CsSn2Cl5 in I4/mcm; GGA-PBE; volume: 33.1 Å³/atom [measured: volume = 30.91 Å³/atom (diffraction)]
NiCoAs2 in P-3m1, no. 164; GGA-PBE; volume: 14.1 Å³/atom